First-principles data

We ran PET-OMat-S (machine-learned potential) on Pb4GeSn3 [P2] (remark: without LO-TO splitting) and found that its highest zone-center phonon frequency is 179 cm-1.
When Al3Nb2Zr3 [P6_3/mcm] is calculated with PET-OMAD-S (machine-learned potential) (remark: without LO-TO splitting), the highest zone-center phonon frequency is 324 cm-1.
We ran GGA-PBE on ZnMgO2 [P3m1] (remark: without LO-TO splitting) and found that its highest zone-center phonon frequency is 516 cm-1.
When Sb2AlGaN4 [Pm] is calculated with SevenNet-l3i5 (machine-learned potential) (remark: without LO-TO splitting), the highest zone-center phonon frequency is 720 cm-1.
When rock-salt yttrium monoselenide [Fm-3m] (under biaxial strain of -3% in the (001) plane) is calculated with GGA-PBEsol (remark: without LO-TO splitting), the highest zone-center phonon frequency is 254 cm-1.
When C3Si [P-4m2] (+1% biaxial strain in the (001) plane) is calculated with GGA-PBEsol (remark: without LO-TO splitting), the highest zone-center phonon frequency is 1042 cm-1.
We ran GGA-PBE on alpha-PbO2-type germanium dioxide (remark: without LO-TO splitting) and found that its highest zone-center phonon frequency is 753 cm-1. As measured, GeO2 (rutile, P42/mnm) has a highest zone-centre phonon of 870 cm⁻¹ (single crystal, nonpolarized backscattering Raman).
We ran MACE-MPA-0 (machine-learned potential) on IrCoCuAl [F-43m] (remark: without LO-TO splitting) and found that its highest zone-center phonon frequency is 292 cm-1.
When SnGeSi2O8 [P3m1] is calculated with rigid-ion Morse (force field) (remark: without LO-TO splitting), the highest zone-center phonon frequency is 1146 cm-1.
When NiNbSi [F-43m] is calculated with GGA-PBEsol (remark: without LO-TO splitting), the highest zone-center phonon frequency is 305 cm-1.
When TiSnPb2O6 [P4mm] is calculated with GGA-PBE (remark: without LO-TO splitting), the highest zone-center phonon frequency is 807 cm-1.
We ran PET-OMAD-S (machine-learned potential) on GaAlP2 [P-4m2] (uniaxial strain ε = -2.25% along [110]) (remark: without LO-TO splitting) and found that its highest zone-center phonon frequency is 429 cm-1.